PBE gives FeCuIr4Se8 [F-43m] (uniaxial [001] strain of -0.5%) (remark: not the ground state) a magnetic moment of 0.29 μB/atom.

PBE predicts that α-Sr2CrO4 [I4/mmm] has a magnetic moment of 0.29 μB/atom.

PBE predicts that MnFe3Pd2Co2 [P4mm] has a magnetic moment of 2.05 μB/atom.

HSE06 gives WVO4 [Cmmm] (collinear AFM, moments changing sign from one (001) plane to the next) a magnetic moment of 0.00 μB/atom.

r2SCAN gives Ag4VAl3O8 [R-3m] a magnetic moment of 0.12 μB/atom.

SCAN predicts that an atomically thin sheet of CrAsS4 (biaxial in-plane strain ε = +0.75%) (remark: not the ground state) has a magnetic moment of 0.50 μB/atom.

PBEsol gives Ni (nickel) a magnetic moment of 0.67 μB/atom. Experiment gives Ni (Fm-3m) a saturation moment per atom of 0.606 μB (fcc, 0 K).

PBE gives La2Co2AlB2 [C2/c] a magnetic moment of 0.00 μB/atom.

LDA predicts that bcc elemental iron [Im-3m] (uniaxial [001] strain of -1.2%) has a magnetic moment of 2.10 μB/atom. Experiment gives unstrained Fe (bcc, Im-3m) a saturation moment per atom of 2.2 μB.

PBEsol predicts that L10 NiFe [P4/mmm] (+0.5% biaxial strain in the (001) plane) has a magnetic moment of 1.59 μB/atom. When unstrained Fe0.5Ni0.5 (alloy, Fm-3m) is measured, the saturation moment per atom is 1.69 μB (experimental value quoted from Swartzendruber et al.).

PBE gives TaCrMoC3 [P3m1] (+2% biaxial strain in the (0001) plane) a magnetic moment of 0.28 μB/atom.

revTPSS predicts that CoAl (cobalt monoaluminide) [R-3m] (C2/m atomic arrangement) has a magnetic moment of 0.40 μB/atom.

PBE gives CoAu2Cu [C2/m] (at 3 GPa) a magnetic moment of 0.43 μB/atom.

PBE predicts that Fe2PtNi2 [Cm] has a magnetic moment of 1.41 μB/atom.

PBE gives Mn2CoP [I-4] a magnetic moment of 1.52 μB/atom.

PBEsol predicts that C15 ZrFe2 (-2.25% strain along [110], no Poisson relaxation) has a magnetic moment of 0.95 μB/atom. Experiment gives unstrained ZrFe2 (MgCu2 type, Fd-3m) a saturation moment per atom of 1.03 μB.

AM05 gives CuSeO4 [Cmcm] a magnetic moment of 0.17 μB/atom.

PBEsol gives MnFe4Pt5 [P2/m] (remark: not the ground state) a magnetic moment of 1.67 μB/atom.

rev-vdW-DF2 predicts that TiPtSe2Te2 [P-3m1] (at 4 gigapascals) has a magnetic moment of 0.04 μB/atom.

PBEsol gives WTi2VO8 [Pmmm] a magnetic moment of 0.16 μB/atom.

PBE+D3(BJ) predicts that NbReSSe3 [P3m1] has a magnetic moment of 0.03 μB/atom.

PBE gives La2TiCoS6 [Fm-3m] (remark: doubtful) a magnetic moment of 0.08 μB/atom.

optB88-vdW predicts that LiNiAl2 [Fm-3m] (on the lattice of LiIrAl2) has a magnetic moment of 0.00 μB/atom.

PBEsol gives CrGaF5 [Immm] (+4.5% biaxial strain in the (010) plane) a magnetic moment of 0.57 μB/atom.

LDA predicts that NiPd [R-3m] has a magnetic moment of 0.49 μB/atom.

HSE06 predicts that Nb4VN5 [I4/mmm] has a magnetic moment of 0.19 μB/atom.

SCAN predicts that NaTiSi2O6 pyroxene [C2/c] (uniaxial [100] strain of +1.5%) has a magnetic moment of 0.10 μB/atom.

LDA gives LiCrC2O6 [R32] a magnetic moment of 0.30 μB/atom.

PBE gives NiAs-type manganese monoselenide [P6_3/mmc] (uniaxial [1-100] strain of -0.5%) a magnetic moment of 0.00 μB/atom.

PBE gives VTi2ZrN4 [P2/m] ((010) biaxial strain, ε = -1%) a magnetic moment of 0.11 μB/atom.

PBE predicts that MnCd2Al [Fm-3m] has a magnetic moment of 0.90 μB/atom.

PBE predicts that Pb2BiVO6 [P4/mmm] (remark: not the ground state) has a magnetic moment of 0.10 μB/atom.